Computed values

IrTi7 in I4/mmm by SevenNet-l3i5 (machine-learned potential) (remark: doubtful: it relaxed to a cell whose proportions differ from the given one's by over 8%) => elastic Debye temperature 159.5 K
CsRbNa₂SeS in No. 6 by r2SCAN => volume 30.7 Å³ per atom
BaVSSe₂ in No. 38, ferromagnetic configuration by HLE17 => density of states within about 0.2 eV of the Fermi level 0.400 states/eV per atom, spin polarisation near the Fermi level 91.89 %, largest spin moment on one atom 1.932 μB
Ti₅In₂ in No. 12, -1% uniaxial deformation along [001] by r2SCAN => lattice constant a 9.832 Å, lattice constant b 3.930 Å, lattice constant c 6.614 Å, density 6.127 g/cm³, mean distance to the nearest neighbour 2.839 Å, shortest distance from Ti to its first shell of neighbours 2.820 Å
SbOI in No. 129 by rev-vdW-DF2 => onset of strong absorption (10 per μm) 2.187 eV, reflectance at 589 nm 37.08 %, refractive index at 589 nm 4.091, extinction coefficient at 589 nm 0.295, refractive index at 193 nm 0.994, extinction coefficient at 193 nm 1.346
TaRhAl₅ in No. 123, constrained to the ZrRhAl₅ lattice by HSEsol => calculated band gap 0.00 eV
Ga₃Sc₂In₂N₇ in No. 139 by PBEsol => volume 11.0 Å³ per atom
CrCdO₆I in No. 163 by PET-OMat-S (machine-learned potential) => shear modulus (Hill average) 48.03 GPa, Young's modulus (Hill average) 125.4 GPa, highest zone-centre vibration of the computed cell 678.9 cm⁻¹, energy relative to the P312 order -2.170 meV/atom, Poisson's ratio (Hill average) 0.305, longitudinal speed of sound in a polycrystal 5.518 km/s
RuNi₂Cu₃ in No. 6 by MACE-MPA-0 (machine-learned potential) => lowest optical phonon at the zone centre (negative if imaginary) 97.89 cm⁻¹
C6H2B2Cl2O4 in P-1 by TASK (remark: doubtful) => hole mass (harmonic mean over directions) 2.304 m_e
Ti₂ScN in No. 160, constrained to the Ti₂InN lattice by HSE06 => calculated band gap 0.00 eV
NpCuS₂ in No. 14 by PBEsol => calculated band gap 0.00 eV
MnRhCoSi in No. 216 by MACE-MPA-0 (machine-learned potential) => formation energy -0.48 eV per atom
B2Al5P7 in R3m by PET-OMAD-S (machine-learned potential) => elastic constant C44 44.67 GPa, Poisson's ratio (Hill average) 0.278, Vickers hardness (empirical estimate) 7.483 GPa, longitudinal speed of sound in a polycrystal 8.055 km/s, transverse speed of sound in a polycrystal 4.470 km/s, elastic Debye temperature 567.1 K
Zr₆PdSe₂ in No. 189, under 15 GPa pressure by PET-MAD-S 1.6 (machine-learned potential) => volume 18.2 Å³ per atom
Pb₃HgTe₄ in No. 123, under 8 GPa pressure by SCAN => volume 28.5 Å³ per atom
Zn4InPbSi2As8 in Amm2, +1% uniaxial strain along [010] by PBEsol => volume 23.4 Å³ per atom
Cu₄SnSiS₆ in No. 8 by r2SCAN+SOC (remark: doubtful: the gap is so narrow that the bands may be crossed or inverted) => calculated smallest direct gap 0.112 eV [experiment: Cu2Sn0.5Si0.5S3 (alloy, Cc): band gap = 1.4 eV]
Pb₇Si₂C₃ in No. 156 by PBEsol => calculated band gap 0.00 eV
MoCoGaC in No. 187 by PET-OMat-S (machine-learned potential) (remark: without LO-TO splitting) => highest zone-center phonon frequency 585 cm⁻¹
CaZn₂Ga in No. 166 by PBEsol => lowest optical phonon at the zone centre (negative if imaginary) 29.86 cm⁻¹
Sc₂FeGa₄Sn₂ in No. 139, +1.5% biaxial strain parallel to (001), zero out-of-plane strain by PBEsol => calculated band gap 0.00 eV
C₂Cl₄N₃P in No. 63, biaxial ε_∥ = -0.5%, (001) plane by rev-vdW-DF2 => mean electron effective mass 4.76 electron masses
Sr₃SnF₂ in No. 63, under 1 GPa pressure by r2SCAN => calculated band gap 1.35 eV
MgRuCuZn in No. 47 by r2SCAN => volume 13.7 Å³ per atom
LaSb in No. 194 by PET-OMat-S (machine-learned potential) => formation energy -1.03 eV per atom [experiment: LaSb (Fm-3m): formation enthalpy = -261.1 kJ/mol (300 K, direct-reaction isoperibol calorimetry)]
rhombohedral LaGaO3 in R-3c, +5.4% shear strain between [0001] and [1-100] by mBJ => hole mass (harmonic mean over directions) 1.391 m_e
Na₃InCl₆ in No. 148 by WC => shear modulus (Hill average) 9.68 GPa, Young's modulus (Hill average) 25.11 GPa, elastic constant C11 31.93 GPa, elastic constant C12 14.78 GPa, elastic constant C13 14.28 GPa
PdS₂Br₆ in No. 2 by r2SCAN+rVV10 => calculated band gap 1.30 eV
TiAg₂Al in No. 225 by r2SCAN => calculated band gap 0.00 eV
V₂Ti₃Hf₂N₇ in No. 160 by r2SCAN+rVV10 => volume 9.8 Å³ per atom
Fe₇InAl₄ in No. 164 by PBEsol => formation energy -0.13 eV per atom